Simulation summary

CuPd3Zn2 (space group P4/mmm, no. 123) | r²SCAN+rVV10 | average volume per atom: 13.5 Å^3/atom
MgPb2Se5Zn2 (space group I-4m2, no. 119) | PBEsol (remark: without LO-TO splitting) | maximum zone-center phonon frequency (no LO-TO splitting): 304 cm⁻¹
NbZrN (space group P4/nmm) | PBEsol | ν (Hill average): 0.335 | longitudinal acoustic velocity (polycrystalline average): 6.297 km s⁻¹ | polycrystalline shear wave velocity: 3.135 km s⁻¹ | Debye temperature from elastic constants: 429.5 K
ordered Ge0.5Si0.5C (space group P-6m2, no. 187), +1% uniaxial strain along [11-20] | GFN1-xTB (tight binding) | strain energy: 1.710 meV/atom | σ_uniaxial (tensile > 0): 3.015 GPa
AuBrCl (space group P21/m, no. 11) | vdW-DF3-opt2 | calculated energy band gap: 0.00 eV
CsCl (space group P63/mmc) | PET-OMat-S (machine-learned potential) | lowest Γ-point phonon frequency excluding acoustic modes (imaginary reported as negative): 34.27 cm⁻¹
AlCa2GaO5 (space group Cm, no. 8) | PBEsol | static dielectric constant ε0: 11.9
As2Ga4InSb3 (space group Imm2, no. 44), -1% biaxial strain in the (001) plane | HSE06 | calculated lowest direct band-gap energy E_dir: 0.454 eV | strain energy: 1.664 meV/atom | mean in-plane stress (negative in compression): -0.982 GPa
HfNb2Ru3 (space group P4/mmm, no. 123) | PBEsol (remark: doubtful: the cell is unstable against strain in DFT) | stiffness matrix element C11: 235.3 GPa | stiffness matrix element C12: 263.3 GPa | stiffness matrix element C13: 210.1 GPa | stiffness matrix element C33: 306.4 GPa | stiffness matrix element C44: 74.79 GPa
Cs2F6RbSb (space group Fm-3m, no. 225) | HSE06 | calculated lowest direct band-gap energy E_dir: 5.270 eV
AsGaIn4P4 (space group Imm2, no. 44) | PBEsol | directionally averaged hole effective mass (harmonic mean): 0.109 m_e | Hill shear modulus: 33.43 GPa | Hill Young's modulus EH: 86.01 GPa | ν (Hill average): 0.286 | empirical-model Hv: 5.049 GPa
B2TiW2 (space group P4/mbm, no. 127) | HSE06 | calculated energy band gap: 0.00 eV
Al3As3In2P2 (space group R3m, no. 160), +1% biaxial strain in the (0001) plane | PBEsol | lowest Γ-point phonon frequency excluding acoustic modes (imaginary reported as negative): 40.95 cm⁻¹
Co5Nb2Rh (space group I4/mmm, no. 139) | PBEsol | average volume per atom: 12.1 Å^3/atom
Cl2Cs (space group I4/mmm, no. 139), -0.5% uniaxial strain along [100] | r²SCAN (remark: without LO-TO splitting) | maximum zone-center phonon frequency (no LO-TO splitting): 340 cm⁻¹
Ir2SmSn2 (space group I4/mmm, no. 139) | PBEsol | enthalpy of formation: -0.43 eV atom⁻¹
fluorite-type LaH2 (space group Fm-3m), +1% biaxial strain in the (110) plane | PBEsol | average volume per atom: 14.8 Å^3/atom; vs expt.: unstrained LaH2 (Fm-3m): volume = 15.00 Å³/atom (diffraction)
AlMn5 (space group P4/mmm, no. 123) | PET-OMat-S (machine-learned potential) | B0: 132 GPa
Pb3SnTe5Zn (space group R3m, no. 160) | rev-vdW-DF2 | average volume per atom: 32.9 Å^3/atom
GeLa2MoO8 (space group I-4, no. 82) | PBEsol | lowest Γ-point phonon frequency excluding acoustic modes (imaginary reported as negative): 65.90 cm⁻¹ | average electronic part of the relative permittivity: 4.750 | n∞ (orientational average): 2.179 | ne − no: -0.051
ordered Sc0.5Al0.5N (space group Pmc21, no. 26), +0.75% uniaxial strain along [010] | PBEsol | average volume per atom: 11.7 Å^3/atom
Na2YBiSe4 (space group P2/m), on the lattice of Na2AcBiSe4 | SOGGA11 | calculated lowest direct band-gap energy E_dir: 2.043 eV
AlLaPt2 (space group R-3m, no. 166) | PET-OMAD-S (machine-learned potential) | Hill shear modulus: 19.37 GPa | Hill Young's modulus EH: 54.52 GPa | stiffness matrix element C11: 152.1 GPa | stiffness matrix element C12: 80.59 GPa | stiffness matrix element C13: 86.11 GPa | stiffness matrix element C33: 98.73 GPa
GaInLi2Se4 (space group I-42m, no. 121) | SevenNet-l3i5 (machine-learned potential) | average volume per atom: 25.4 Å^3/atom